Simulation summary

Compound, Symmetry, System, Functional, Remark, Result, experimental value
AlBaSiH, P3m1, -, GW (G0W0@PBE), -, calculated band gap 1.14 eV, -
TiSiO4, F-43m, -, DFT (PBEsol), -, mean electron mass 3.62 electron masses, -
lonsdaleite (C), P63/mmc, -, PET-OMat-S (machine-learned potential), without LO-TO splitting, top optical phonon 1268 cm⁻¹, "C (diamond, Fd-3m): highest zone-centre phonon 1332 cm⁻¹ (single crystal, Raman)"
ZnCl2, R-3m, -, rev-vdW-DF2, -, lowest optical phonon at the zone centre (negative if imaginary) 119.5 cm⁻¹, -
SnIn, P6_3/mmc, -, DFT (r2SCAN), -, calculated band gap 0.00 eV, "SnIn (phase not stated): band gap 0 eV (a metal, no gap)"
CoNiSi4, P4/mmm, -, DFT (PBE), -, lattice constant a 3.801 Å; lattice constant c 5.390 Å; density 4.904 g/cm³; mean distance to the nearest neighbour 2.321 Å, -
MgNa2Se2, Ibam, uniaxially strained by +2.4% along [001], LAK, -, calculated smallest direct gap 3.145 eV, -
NbZr3N4, I4/mmm, -, DFT (r2SCAN), -, energy of formation -1.77 eV per atom, -
HfLi8O6, R-3, "+3% strain along [0001], no Poisson relaxation", MACE-MPA-0 (machine-learned potential), -, "energy relative to the unstrained cell 4.549 meV/atom; uniaxial stress, positive in tension 5.132 GPa", -
Nb2Zr2SrBa3O12, I4mm, -, DFT (PBE), -, density of states within about 0.4 eV of the Fermi level 0.195 states/eV per atom, -
MoNb4CN4, R3m, -, DFT (PBE), -, energy of formation -0.72 eV per atom, -
ZnTlY3P4, P-43m, -1.6% (001) biaxial strain, DFT (PBE), -, "energy relative to the unstrained cell 2.940 meV/atom; mean in-plane stress, positive in tension -0.979 GPa", -
Cr3SiP, P-42_1m, -, MACE-MPA-0 (machine-learned potential), -, volume 13.3 Å³ per atom, -
SnHfSr2O6, Fm-3m, -, DFT (PBEsol), -, volume 13.6 Å³ per atom, -
B2NAs, P3m1, -, DFT (LDA), -, volume 9.5 Å³ per atom, -
D022 Al3Ta, -, -, vdW-DF-cx, -, density of states within about 0.2 eV of the Fermi level 0.156 states/eV per atom; mean Fermi velocity 3.417 10⁵ m/s, -
TiWO5, I4mm, -, PET-MAD-S 1.6 (machine-learned potential), without LO-TO splitting, top optical phonon 1023 cm⁻¹, -
In2S3, R-3m, -, r2SCAN+D3(BJ), -, density 4.832 g/cm³; mean distance to the nearest neighbour 2.572 Å; lattice constant a 3.800 Å; lattice constant c 26.86 Å; mean distance from the S site to its first shell of neighbours 2.667 Å, "In2S3 (β, I41/amd): density 4.61 g/cm³"
wurtzite MgO, P63mc, +3% biaxial strain in the (11-20) plane, DFT (PBEsol), without LO-TO splitting, top optical phonon 514 cm⁻¹, "unstrained MgO (rocksalt, Fm-3m): highest zone-centre phonon 401 cm⁻¹ (powder, IR absorption)"
NbVSi2, Pmmm, -, DFT (PBE), doubtful: it includes the strain energy of another functional's geometry, energy of formation -0.29 eV per atom, -
GaB2N2P, P3m1, -, DFT (PBEsol), -, mean electron mass 0.42 electron masses, -
AgNaSe, P4/nmm, -, DFT (PBE), "doubtful: the pseudopotential, basis or grid may have caused an error; without LO-TO splitting", top optical phonon 155 cm⁻¹, -
Hg2Zn2S2TeSe, Pm, "(001) biaxial strain, ε∥ = -1.5%, ε⊥ = 0", DFT (PBE), -, "energy relative to the unstrained cell 4.672 meV/atom; mean in-plane stress, positive in tension -1.834 GPa", -
Al3Ga5Se6S2, P3m1, -, PBE+D3(BJ), -, hole mass (harmonic mean over directions) 0.366 m_e, -